Simulation summary

Task: estimate the r2SCAN result for YCo3B2 (P6/mmm).
Answer: heat of formation -0.40 eV atom⁻¹

Task: estimate the HSE06 result for Cu4AuSc5O10 (P63/mmc).
Answer: theoretical density 5.33 g/cm^3 and formation energy with respect to competing phases 34 meV per atom

Q: What does our DFT code (r²SCAN) give for MoTe2, doped with 10^20.7 cm⁻³ Nb, grown at 800 °C with anion share 0.6?
A: The log₁₀ of the free-hole density nh in cm⁻³ is 20.70, the acceptor ionization energy is 0.0649 eV, the log10 of the solubility limit in cm⁻³ is 21.07 and the solute supersaturation Δμ is -0.175 eV.

Q: What does r2SCAN give for H|Si2|H at −1% strain with 20×10¹² holes per cm²?
A: The Stark-induced change in the band gap is -6 meV, the Vg is -1.92 V and the t_CET is 1.70 nm.

Q: What does HSE06+D3 give for TaOBr2 (C2/m)?
A: The theoretical lowest direct bandgap is 1.99 eV, the theoretical density is 6.78 g/cm^3 and the formation energy with respect to competing phases is -21 meV per atom.

Q: What does HSE06+D3 give for ScGaS3 (R-3m)?
A: The theoretical electronic band gap is 1.95 eV.

Task: estimate the r2SCAN result for Rb3AlS3 (C2/m).
Answer: theoretical electronic band gap 3.26 eV

Q: What does r2SCAN give for MgPtCu (Pnma)?
A: The atomic volume is 14.4 Å3/atom.

Q: What does r2SCAN give for Sm2O3 (C2/m) (remark: 4f moments left out)?
A: The magnetic moment is 0.00 μ_B/atom.

Task: estimate the r²SCAN+rVV10 result for half-Heusler TiNiSb.
Answer: atomic volume 17.0 Å3/atom
In the lab, it shows a volume of 16.87 Å³/atom (diffraction).

Task: estimate the r²SCAN+rVV10 result for aluminium trifluoride (P6/mmm).
Answer: theoretical density 2.79 g/cm^3, formation energy with respect to competing phases 22 meV per atom and cohesive energy 5.49 eV atom⁻¹
Measurements on AlF3 (R-3c) find a density of 3.2 g/cm³ and a cohesive energy of 2067.5 kJ/mol (298.15 K, enthalpy of atomisation at 298 K).

Q: What does r²SCAN+rVV10 give for lead(II) metavanadate (C2/m)?
A: The self-trapped hole level depth is 0.99 eV and the self-trapped hole (STH) binding energy is 0.37 eV.

Q: What does r²SCAN+rVV10 give for Ba2ScIn3O8 (P2_1/c)?
A: The theoretical density is 6.78 g/cm^3, the formation energy with respect to competing phases is 20 meV per atom and the cohesive energy is 5.39 eV atom⁻¹.

Q: What does PBE give for Hg5In5As6Se4 (P-4m2)?
A: The atomic volume is 30.1 Å3/atom.

Task: estimate the r2SCAN result for triclinic magnesium pyrovanadate.
Answer: theoretical lowest direct bandgap 3.14 eV

Q: What does PBEsol against the same mixture give for half-Heusler FeTiTe (compare: mixture)?
A: The PBEsol energy relative to the mixture of competing phases is -63 meV per atom.

Q: What does r²SCAN+rVV10 give for a (110)-oriented surface of TaOF2 (Cmmm)?
A: The VBM depth below vacuum (semi-local functional) is 5.96 eV and the depth of the conduction band minimum below the vacuum level in semilocal DFT is 5.64 eV.

Q: What does r²SCAN with spin-orbit coupling, ΔSCF scaled to measurement give for RbSrCl3 (Pm-3m)?
A: The Bi³⁺ A-band absorption energy is 3.67 eV.

Q: What does DD-RSH-CAM give for trilithium vanadate (Pmn2_1)?
A: The theoretical electronic band gap is 8.24 eV.
In the lab, it shows an optical gap of 3.87 eV (single crystal, UV-visible transmission edge).

Task: estimate the DFT code (LDA) result for zinc-blende SiC(111) (Si face, θ_Br = ⅔ ML, θ_Cl = ⅓ ML) under an applied strain of −2%.
Answer: grafting energy -0.0498 eV per site, ionization potential 6.31 eV and Eea 5.14 eV

Q: What does VASP (PBEsol with hybrid band edges) give for CuGaSe2:P ([P] = 10^18 cm⁻³, growth temperature 575 °C, anion share 0.9, Cu share 1)?
A: The log₁₀ of the free-hole density nh in cm⁻³ is 17.51, the acceptor ionization energy is 0.0408 eV, the log₁₀(compensating charge density/cm⁻³) is 18.62 and the solute supersaturation Δμ is 0.0476 eV.

Q: What does r2SCAN give for a neutral oxygen vacancy (V_O) in Sn(TeO3)2 (P-3)?
A: The change in total supercell magnetisation on introducing a vacancy is 0.00 μB.

Q: What does r2SCAN give for the (0001) surface of Hf4NS (P-6m2)?
A: The workfunction is 5.19 eV.

Q: What does HSE06 give for Ce4H(NH2)3N4 (Cm)?
A: The theoretical lowest direct bandgap is 2.61 eV.

Q: What does r2SCAN give for Na2MgBeH6 (Fm-3m)?
A: The theoretical density is 1.55 g/cm^3, the formation energy with respect to competing phases is 115 meV per atom and the cohesive energy is 2.35 eV atom⁻¹.

Q: What does r2SCAN give for a (001)-oriented surface of HfTeSe (Pnma)?
A: The IP is 5.09 eV.

Q: What does r2SCAN give for trititanium tetranitride (C2/c)?
A: The atomic volume is 10.6 Å3/atom.

Q: What does our DFT code (r²SCAN) give for c-GaN with 10^15 cm⁻³ of Mg incorporated during growth (960 °C, anion share 0.8, 10^−1 bar hydrogen) and a subsequent anneal at 800 °C (remark: hydrogen from H2 or its compound with the anion, whichever gives it the lower chemical potential)?
A: The EF at 300 K is 0.297 eV and the acceptor ionization energy is 0.127 eV.

Task: estimate the r2SCAN result for ZrRe47 (P-62m).
Answer: heat of formation 0.02 eV atom⁻¹

Task: estimate the r2SCAN result for La2LuYO6 (P2_1/c).
Answer: heat of formation -3.77 eV atom⁻¹

Task: estimate the r²SCAN+rVV10 result for the (100) surface of YReB2 (Pnma).
Answer: specific surface energy 2.88 J/m^2

Q: What does r²SCAN+rVV10 give for SrAgAs (P6_3/mmc)?
A: The theoretical electronic band gap is 0.14 eV.